First-principles data

Lu3NiGa2Al3 [P-62m] / DFT-r2SCAN / volume 18 Å³/atom
TaCo2Al5 [I4/mmm] / PET-OMat-S (machine-learned potential) / volume 14 Å³/atom
LaCaPS [R-3m] / DFT-PBEsol / volume 26 Å³/atom
Au2InBi [Pmmm] / DFT (LDA) / volume 23 Å³/atom
V5Zn2Al [I4/mmm] / PET-MAD-S 1.6 (machine-learned potential) / volume 14 Å³/atom
NaAc2FeSe6 [Fm-3m] / DFT-r2SCAN / volume 25 Å³/atom
SrCd2YTe4 [Imma], Imma ordered phase, 46% dissimilar pairs / DFT-r2SCAN / volume 32 Å³/atom
NbSn2Se2S4 [C2/m], +1.5% biaxial strain in the (001) plane / r²SCAN+D3(BJ)-ATM / volume 24 Å³/atom
GaAlB2As4 [P1] / DFT-r2SCAN / volume 18 Å³/atom
Ag2MgCl2Br2 [Cmmm] / vdW-DF2 / volume 27 Å³/atom
Ag2HgSnS3Se [Pm] / DFT-PBEsol / volume 25 Å³/atom
Ce2O3 [P-3m1], -4.5% biaxial strain in the (11-20) plane / DFT-PBEsol / volume 14 Å³/atom; vs observed: unstrained Ce2O3 (P321): volume 15.80 Å³/atom (diffraction)
Zr3TiO8 [I-42m], (001) plane strained biaxially by +1.6% / DFT-r2SCAN / volume 11 Å³/atom
MoCr3Al2C2 [P3m1], (10-10) plane strained biaxially by +0.5% / DFT-r2SCAN / volume 12 Å³/atom
Mg5PdIn2 [I4/mmm], +0.5% biaxial strain in the (001) plane / DFT-r2SCAN / volume 20 Å³/atom
PbZn3S2Se2 [Cmm2] / MACE-MPA-0 (machine-learned potential) / volume 25 Å³/atom